DFT results

HgCd2Te3 in Imm2 | r²SCAN | calculated minimum direct band gap: 0.563 eV
trigonal lutetium copper mercury arsenide LuCuHgAs2 in P3m1 | r²SCAN | formation enthalpy: -0.56 eV per atom
tetragonal VPt5 intermetallic in P4/mmm | PET-OMat-S (machine-learned potential) (remark: without LO-TO splitting) | top zone-centre optical mode: 262 cm^-1
tetragonal copper indium telluride CuInTe2 in I-42d | PET-MAD-S 1.6 (machine-learned potential) | K0: 47 GPa [observed: bulk modulus = 36 GPa (chalcopyrite)]
triclinic C10H8Br2F2N2Pt in P-1, at 0.5 GPa | r²SCAN+D3(BJ) | average volume per atom: 11.7 A^3/atom
orthorhombic KCO2H in Cmcm, (100) in-plane biaxial strain of +1% | r²SCANh | reflectivity at 589 nm: 4.158 % | refractive index n (λ = 589 nm): 1.512 | imaginary part of the refractive index at 589 nm: 0.000 | refractive index n (λ = 193 nm): 1.755 | imaginary part of the refractive index at 193 nm: 0.008
Mo3PtS4Te4 in R3m | HSE06 | calculated band-gap energy: 0.00 eV
orthorhombic Fe5Pt4Ni intermetallic in Pmmm | HSEsol | magnetic moment: 1.86 μ_B/atom
tetragonal YCoGa5 intermetallic in P4/mmm | HISS | calculated band-gap energy: 0.00 eV [observed: band gap = 0 eV (a metal, no gap)]
trigonal B6P3BiSb2 in P3m1 | r²SCAN | density: 5.546 g cm⁻³ | average nearest-neighbor distance: 2.070 Å | cell length a: 3.503 Å | lattice parameter c: 17.20 Å | avg. NN distance at the Bi site (4 neighbors): 2.264 Å
trigonal Pr2O2S in P-3m1, (11-20) in-plane biaxial strain of +1% | GGA-PBEsol | average volume per atom: 17.7 A^3/atom
OII-HfO2, uniaxial strain ∥ [010]: +1% | GW (G0W0 from HSE06) | calculated band-gap energy: 5.33 eV [observed: unstrained HfO2 (phase not stated): band gap = 5.8 eV (approximate)]
tetragonal Fe2Pt5Zn intermetallic in I4/mmm, AFM, alternating (110) planes | GGA-PBEsol | average volume per atom: 14.0 A^3/atom
trigonal Cd2SnS2Te in P3m1 | r²SCAN | formation enthalpy: -0.48 eV per atom
Mg2Al2Te5 in P-3m1 | HSE12s | calculated band-gap energy: 1.39 eV
hexagonal Cu10AlSn intermetallic in P-62m | r²SCAN | density: 8.635 g cm⁻³ | average nearest-neighbor distance: 2.556 Å | cell length a: 4.519 Å | lattice parameter c: 8.493 Å | avg. NN distance at the Sn site (12 neighbors): 2.647 Å
monoclinic scandium lanthanum selenide ScLaSe3 in P2_1/m | r²SCAN | average volume per atom: 27.4 A^3/atom
cubic Mo6SnPb intermetallic in Pm-3, (001) in-plane biaxial strain of +1.5% | LDA | near-Fermi-level density of states (DOS, window half-width ≈ 0.2 eV): 0.592 states/eV per atom
orthorhombic H4Hg2N2BrCl in Pmm2, (001) in-plane biaxial strain of +1.2% | GGA-PBEsol | average volume per atom: 15.7 A^3/atom
orthorhombic HfZr2Pt4Bi4 intermetallic in Aem2 | GGA-PBEsol | energy per atom referenced to the I-42m atomic arrangement: 4.246 meV atom⁻¹
orthorhombic ruthenium indium phosphide Ru6In5P in Immm | HISS | calculated band-gap energy: 0.00 eV
tetragonal bismuth iron oxide BiFeO3 in P4mm, uniaxial strain ∥ [100]: -1.5% | rev-vdW-DF2 | average volume per atom: 13.1 A^3/atom [observed: unstrained BiFeO3 (R3c): volume = 12.40 Å³/atom (10 K, diffraction)]
Rh2CoAs in I4/mmm | HSE06 | magnetic moment: 0.65 μ_B/atom
LaRuSi2 in Cmcm | SevenNet-l3i5 (machine-learned potential) | formation enthalpy: -0.83 eV per atom